In experiments on BaHgSnS4 (Ama2), the band gap is 2.77 eV (powder). DFT-HSE06 predicts that BaHgSnS4 [Ama2] has a calculated energy gap of 2.9 eV.